wurtzite AlN (P63mc) (+2% biaxial strain in the (0001) plane, other dimensions held) was studied in DFT (PBEsol), where its ΔE vs. the undeformed cell equals 12.73 meV atom⁻¹ and its mean in-plane normal stress in the tension-positive convention equals 9.511 GPa.

In the lab, unstrained AlH3 (R-3c) shows an optical gap of 3.72 eV (powder, UV-vis diffuse reflectance absorption edge). alane (AlH3) (R-3c) (ε = +2% along [0001], all other strain components zero) was studied in DFT (LDA), where its computed Eg equals 1.92 eV.

Within PET-OMAD-S (machine-learned potential), Hf3Zr3RuN7 (I4mm) is found to have a Voigt–Reuss–Hill shear modulus of 142.2 GPa, a polycrystalline Young's modulus (Hill) of 358.7 GPa, a C11 of 440.5 GPa, a C12 of 210.2 GPa, a C13 of 108.7 GPa and a C33 of 520.9 GPa.

Within PET-OMat-S (machine-learned potential), ordered Ta1.5Nb0.5O5 (Cm) ((100) plane strained biaxially by +0.75%) is found to have a ΔE vs. the undeformed cell of 1.898 meV atom⁻¹ and a mean in-plane normal stress in the tension-positive convention of 2.895 GPa.

Within GLLB-SC, GeSiO4 (Cmmm) is found to have a computed Eg of 5.37 eV.

Within DFT (PBE), CsRb3H2Br2 (I4/mmm) is found to have an electron effective mass m* of 0.55 m0.

L10 PdPt (P4/mmm) was studied in DFT (PBEsol), where its a-axis length equals 2.754 Å, its c equals 3.884 Å, its mass per unit volume equals 17.00 g/cm^3 and its average nearest-neighbor distance equals 2.750 Å.

Within DFT (r2SCAN), alpha′-CoFe (remark: without LO-TO splitting) is found to have a maximum zone-center phonon frequency (no LO-TO splitting) of 276 cm⁻¹.

ordered Na0.5Li0.5BiO3 (R3) was studied in DFT (PBE), where its frequency of the lowest Γ-point optical mode (negative values denote imaginary frequencies) equals 146.4 cm⁻¹.

IrPdNi2Si4 (Pm) was studied in DFT (LDA), where its average volume per atom equals 12.9 Å^3/atom.

Within PET-OMat-S (machine-learned potential), Fe3Co5B4 (Amm2) (+3% uniaxial strain parallel to [010]) is found to have an average volume per atom of 8.9 Å^3/atom.

TiNiAl2 (Pmc21) was studied in DFT (PBE), where its DOS within ~0.2 eV of EF equals 0.797 states/eV per atom.

HfTi3O8 (Cm) (-1.5% biaxial strain in the (100) plane) was studied in GFN1-xTB (tight binding), where its ΔE vs. the undeformed cell equals 2.768 meV atom⁻¹ and its mean in-plane normal stress in the tension-positive convention equals -2.651 GPa.

Within DFT (PBE), ordered Ba0.5Sr0.5HfO3 (P4/mmm) ((001) plane strained biaxially by +1%) is found to have an a-axis length of 4.207 Å, a c of 8.293 Å, a mass per unit volume of 7.669 g/cm^3, an average nearest-neighbor distance of 2.255 Å, a shortest center-to-vertex distance in the Ba coordination polyhedron of 2.975 Å and a longest Ba–X distance (X = first-shell neighbor) of 2.987 Å.

Within DFT (PBEsol), WIr3O8 (P2/m) is found to have a DOS within ~0.4 eV of EF of 0.490 states/eV per atom.

ordered Sn0.625Si0.375 (P3m1) was studied in DFT (r2SCAN), where its DOS within ~0.2 eV of EF equals 0.131 states/eV per atom.

Within DFT (r2SCAN), ordered PbHf0.5Zr0.5O3 (P4mm) is found to have a hole effective mass (harmonic mean over directions) of 0.600 m0.

ordered Cd0.5Hg0.5Se (P-4m2) ((001) plane strained biaxially by +0.5%) was studied in SevenNet-l3i5+D3(BJ) (machine-learned potential), where its ΔE vs. the undeformed cell equals 0.142 meV atom⁻¹ and its mean in-plane normal stress in the tension-positive convention equals 0.156 GPa.

CrMoCN (P-6m2) (2 GPa) was studied in DFT (PBEsol), where its computed Eg equals 0.00 eV.

Within PBEsol+SOC, platinum monobismuthide (PtBi) (P63/mmc) (keeping the PtSb lattice) is found to have a DOS within ~0.2 eV of EF of 0.435 states/eV per atom and a Fermi velocity averaged over the Fermi surface of 8.261 10⁵ m/s.

HfGeSi2O8 (I-4m2) was studied in DFT (PBEsol), where its average volume per atom equals 10.1 Å^3/atom.

PbSiAs2 (R3m) was studied in DFT (LDA), where its DOS within ~0.2 eV of EF equals 0.149 states/eV per atom.

Within SevenNet-l3i5 (machine-learned potential), CoPd3Ni2Si3 (I-4m2) is found to have a frequency of the lowest Γ-point optical mode (negative values denote imaginary frequencies) of -46.34 cm⁻¹.

Within DFT (PBE), ordered LiZn0.5Cd0.5P (P-4m2) (+2% uniaxial strain parallel to [100]) (remark: without LO-TO splitting) is found to have a maximum zone-center phonon frequency (no LO-TO splitting) of 364 cm⁻¹.

Within optB88-vdW, SnGeO4 (P2/c) (-3.6% biaxial strain in the (100) plane) is found to have a computed Eg of 2.13 eV.

Within r²SCAN0, ordered Hf0.5Ti0.5GeO4 (C2/m) is found to have a computed smallest valence-to-conduction band gap at the same k-point of 4.300 eV.

Within DFT (PBE), Ce2SnSiO8 (I-4m2) (+2% biaxial strain in the (110) plane) is found to have a strain along the (110) plane normal of -2.716 %.

Within GFN1-xTB (tight binding), ordered Ge0.0625Si0.9375 (P3m1) (+3.6% shear, axes [0001] and [11-20]) (remark: doubtful: the gap is so narrow that the bands may be inverted) is found to have a hole effective mass (harmonic mean over directions) of 0.354 m0.

SrLi4CTe (R3m) (3 GPa) was studied in DFT (PBE), where its relative volume change equals -7.734 %.

Within LAK, ordered Hf0.5Ti0.5O2 (Pc) (ε = +1.5% along [001], all other strain components zero) is found to have a computed smallest valence-to-conduction band gap at the same k-point of 3.907 eV.

Fe2CoAg (Pmmm) was studied in EAM (force field), where its frequency of the lowest Γ-point optical mode (negative values denote imaginary frequencies) equals 102.6 cm⁻¹.

Within PBE+D3(BJ), NbW2MoS8 (Pmm2) is found to have an average volume per atom of 17.6 Å^3/atom.